Simulation summary

We ran DFT (PBEsol) on Fe3Ge (Pm-3n) and found that its electronic DOS in a window of about ±0.2 eV centered on the Fermi energy is 0.753 states/eV per atom, its near-E_F spin polarization is -14.64 % and its maximum atom-resolved spin moment is 2.289 Bohr magnetons. Experiment gives Fe3Ge (Pm-3m) an ordered moment of 2.2 μB (for Fe, magnetization and Mossbauer spectroscopy).